RuSi2 in Cmce, #64 was studied in r2SCAN, where its lattice thermal conductivity along the a axis at room temperature from the Boltzmann transport equation with r2SCAN equals 21.38 W/(m K), its lattice thermal conductivity along the b axis at room temperature (BTE, r2SCAN) equals 19.62 W/(m K), its lattice thermal conductivity along the c axis at room temperature (BTE, r2SCAN) equals 18.79 W/(m K), its phonon mean free path at which the normalized cumulative κL reaches 0.5 (BTE with r2SCAN, T = 300 K) equals 65.1 nm, its r2SCAN-BTE orientationally averaged lattice thermal conductivity at room temperature in the isotopically pure limit equals 21.02 W/(m K) and its four-phonon contribution to the total scattering rate of heat-carrying phonons at room temperature (BTE, r2SCAN) equals 2.0 %.

Within r²SCAN+rVV10, ordered MgSe0.75S0.25 in R3m, #160 is found to have a G of 18 GPa and a Young's modulus of 48 GPa.

Within PBEsol, Sc3ReN4 in Pm-3m, #221 is found to have a net magnetization of 0.00 μB per atom.

lithium triborate in P21, #4 was studied in r2SCAN, where its net magnetization equals 0.00 μB per atom.

RbSi2 in P-3m1, #164 was studied in rev-vdW-DF2, where its E_form equals 0.02 eV/atom.

(OF2)(PF5) in Pm, #6 was studied in r²SCAN+rVV10, where its calculated electronic band gap equals 3.97 eV.

Within r2SCAN, BaRu2Sb2 in I4/mmm is found to have a G of 35 GPa and a Young's modulus of 88 GPa.

ScTi3B6C in R3m, #160 was studied in r2SCAN, where its mean atomic volume equals 9.2 Å^3/atom.

Within HSE06, Cd9Ga4Te11 in Pmm2, #25 is found to have a calculated minimum direct band gap of 0.60 eV and a calculated band gap including spin-orbit coupling of 0.58 eV.

HgZn5Se3S3 in Pmm2, #25 (wavelength: 405, thickness: 500, diameter: 20, bias: 1.2, gap: HSE06, bands: semilocal) was studied in a photodiode's simulation (drift-diffusion, with HSE06's gap and AMSET on r²SCAN's bands), where its QE at 405 nm equals 99 % and its saturation photocurrent density equals 5537.8 A/cm².

Within r²SCAN+rVV10, Li3YP2 in P-3m1, #164 is found to have a bulk modulus K of 66 GPa.

LiAgGa2Te4 in I-42m, #121 was studied in r²SCAN+rVV10, where its net magnetization equals 0.00 μB per atom.

A (111)-oriented surface of Hf3TaNi2 in Fd-3m, #227 (no spin) was studied in r2SCAN, where its E_surf equals 2.25 J/m².

trifluorosulfonium tetrafluoroborate in P212121, #19 was studied in r²SCAN+rVV10, where its mean atomic volume equals 14.5 Å^3/atom. Experimentally, (SF3)(BF4) (Pnma) has a volume of 13.77 Å³/atom (diffraction).

K2SrCr2O8 in R-3m, #166 was studied in HSE06, where its calculated minimum direct band gap equals 4.44 eV and its calculated band gap including spin-orbit coupling equals 4.27 eV.

Within r²SCAN+U, a (001)-oriented surface of Pt2TiO4 in I41/amd, #141 is found to have a VBM depth below vacuum of 7.32 eV.

Within r²SCAN+rVV10, HgCd2PoTe2 in P3m1, #156 is found to have a bulk modulus K of 41 GPa.

LiGaTiSiO6 in Cm, #8 was studied in PBEsol, where its high-frequency relative permittivity equals 4.63, its minimum optical phonon frequency at q = 0 equals 104 cm^-1, its ω_max(Γ) with LO–TO splitting equals 893 cm^-1, its static birefringence Δn(0) equals 2.47 and its lowest polar transverse optical phonon frequency ωTO equals 104 cm^-1.

Within r²SCAN+rVV10, Ca2CdSb2 in Pm, #6 is found to have a mean atomic volume of 29.2 Å^3/atom. As measured, Ca2CdSb2 (Pnma) has a volume of 29.25 Å³/atom (120 K, diffraction).

A (11-20)-oriented surface of LiAuGe2Cl6 in R-3, #148 was studied in r2SCAN, where its E_surf equals 0.06 J/m².

KY2CCl2 in P63/mmc, #194 was studied in r2SCAN, where its E_form equals -1.57 eV/atom.

Ti7N in R-3 was studied in r2SCAN, where its mean atomic volume equals 15.7 Å^3/atom.

The (01-13) surface of Sb4AsTe4 in P-3m1 was studied in r²SCAN+rVV10, where its E_surf equals 0.32 J/m².

A (100)-oriented surface of pyrite copper disulfide was studied in r2SCAN, where its E_vac − EF equals 5.31 eV.